Computed values

B2 IrSc (space group Pm-3m, No. 221) | DFT (PBEsol) | enthalpy of formation: -1.02 eV/atom; vs lab value: formation enthalpy -180 kJ/mol (give or take 0.031, by direct synthesis calorimetry)
tetragonal Br3ClH4Sr4 (space group I4mm, No. 107) | DFT (PBEsol) | calculated density: 4.267 g/cm3 | average nearest-neighbor distance: 2.694 Å | lattice constant a: 5.870 Å | cell parameter along the c axis: 14.22 Å | mean interatomic distance between chlorine and its 9 nearest neighbouring atoms: 3.162 Å | mean interatomic distance between bromine and its 9 nearest neighbouring atoms: 3.205 Å
rhombohedral B6Lu2Y (space group R-3m, No. 166) | PET-OMAD-S (machine-learned potential) | mean atomic volume: 11.2 A^3/atom
trigonal AgIrMoRu (space group P3m1, No. 156) | PET-MAD-S 1.6 (machine-learned potential) | bulk modulus B: 208 GPa
CuAu-type BiLi | PET-OMAD-S (machine-learned potential) | mean atomic volume: 23.1 A^3/atom
Ni3S2 (space group R32) | DFT-LDA | enthalpy of formation: -0.57 eV/atom; vs lab value: formation enthalpy -202.9 kJ/mol, or -0.4206 eV/atom (298 K)
cubic silver oxide, under an applied pressure of 3 GPa | r2SCAN meta-GGA | mean atomic volume: 17.3 A^3/atom; vs lab value: Ag2O (Pn-3m) at ambient pressure: volume 17.50 Å³/atom (diffraction)
rock-salt MgS (space group Fm-3m), -3% uniaxial strain along [110] | r2SCAN meta-GGA | E(ε) − E(0): 7.460 meV/atom | uniaxial stress σ (positive in tension): -4.677 GPa
SnSiO4 (space group Cmmm) | r2SCAN meta-GGA | enthalpy of formation: -2.27 eV/atom
zinc-blende ZnS (space group F-43m, No. 216) | PET-OMat-S (machine-learned potential) | mean atomic volume: 20.2 A^3/atom; vs lab value: volume 19.84 Å³/atom (diffraction)
rock-salt rubidium hydride | DFT-LDA | Poisson's ratio from the Hill-averaged bulk and shear moduli: 0.290 | polycrystalline longitudinal elastic wave velocity v_l: 3.154 km/s | transverse wave speed c_T in a polycrystalline solid: 1.716 km/s | Debye temperature Θ_D from the average sound velocity: 199.2 K
hexagonal MoN2Ti (space group P-6m2, No. 187) | DFT (PBEsol) (remark: doubtful) | basal-plane resistivity due to electron-phonon scattering at room temperature: 32.70 uOhm cm | phonon-induced electrical resistivity in the c direction at room temperature: 110.3 uOhm cm | electron-phonon coupling strength λ: 0.197 | conduction-electron mean free path at room temperature: 6.600 nm